[HSE06+D3(BJ)] F6NO2Ta (C2/m): calculated band gap = 5.98 eV
[MACE-MPA-0 (machine-learned potential)] CoNi9Pt2 (P4/mmm): bulk modulus = 219 GPa
[DFT-HSE06] C2Sc3Sn (P6_3/mmc): formation energy = -0.65 eV per atom
[AM05] Ca4In3Rh (Pmm2): calculated band gap = 0.00 eV
[rev-vdW-DF2] MnNb2S4Se2 (P3m1), FM spin arrangement (remark: doubtful: it includes the strain energy of another functional's geometry): formation energy = -0.91 eV per atom
[DFT-PBEsol] TaV2Ni6Cd3 (Cmmm): lowest optical phonon at the zone centre (negative if imaginary) = 92.07 cm⁻¹
[DFT-r2SCAN] CsRb3Cd4O2S4 (P1): hole mass (harmonic mean over directions) = 0.899 m_e
[DFT-r2SCAN] Ir8Ni3 (C2/m), external pressure of 5 GPa: longest distance from Ir to its first shell of neighbours = 2.711 Å, change in volume = -1.426 %
[DFT (LDA)] C12H14N2O2S4 (P2_1/c) (remark: doubtful: it includes the strain energy of another functional's geometry): formation energy = -0.24 eV per atom
[DFT-r2SCAN] Ca2SiTe4 (Imma), Imma order with 62% unlike pairs: density of states within about 0.4 eV of the Fermi level = 0.276 states/eV per atom
[DFT-r2SCAN] ordered Ba0.5Sr0.5Al2O2Se2 (C222): electron effective mass = 0.41 electron masses
[DFT-PBEsol] S7Sn2Zn5 (R3m): lowest optical phonon at the zone centre (negative if imaginary) = -38.45 cm⁻¹
[DFT-PBEsol] D022-Mn3Ga (I4/mmm) (remark: not the ground state): density of states within about 0.2 eV of the Fermi level = 1.080 states/eV per atom, mean Fermi velocity = 2.005 10⁵ m/s, spin polarisation near the Fermi level = 37.91 %, shear modulus (Hill average) = 72.23 GPa, Young's modulus (Hill average) = 193.1 GPa, largest spin moment on one atom = 1.949 μB; vs experimental value: ordered moment 3.29 μB (D0_22, for Mn, 2b site, total magnitude, tilted 21 deg from c-axis, neutron diffraction)
[DFT-PBEsol] bismuth dioxide (BiO2) (P4_2/mnm), initial structure: Imma: volume = 15.4 Å³ per atom; vs experimental value: BiO2 (P21/m): volume 23.80 Å³/atom (298 K, diffraction)
[DFT-PBEsol] Co2MnNi4Pt (P4/mmm) (remark: without LO-TO splitting): highest zone-center phonon = 274 cm⁻¹
[DFT (LDA)] AlPo2Tl (I4/mcm), +4.5% (001) biaxial strain, out-of-plane dimension fixed: energy relative to the unstrained cell = 24.32 meV/atom, mean in-plane stress, positive in tension = 2.496 GPa